Computed values

crystal & space group & method & calculated E_gap [eV] & experiment \\
\hline
rhodium ditelluride & No. 205 & HSE & 0.00 & band gap 0 eV (a metal, no gap) \\
ordered BeTe0.5Se0.5 & No. 65 & HSE & 3.09 & - \\
Ca3Cd2As2S2 & R-3m & DD-RSH-CAM with spin-orbit coupling & 1.98 & - \\
zinc indium sulfide & No. 11 & r2SCAN+rVV10 & 1.90 & ZnIn2S4 (phase not stated): band gap 2.6 eV (single crystal, photoelectric measurements) \\
Ag2Au3O10Sc5 & No. 12 & HSE & 3.24 & - \\
hafnium ditelluride & No. 227 & HSE & 0.00 & - \\
AlCuHgTe3 & No. 20 & HSE & 1.31 & - \\
indium monoselenide & No. 164 & HSE06 with spin-orbit coupling & 0.96 & InSe (phase not stated): band gap 1.25 eV \\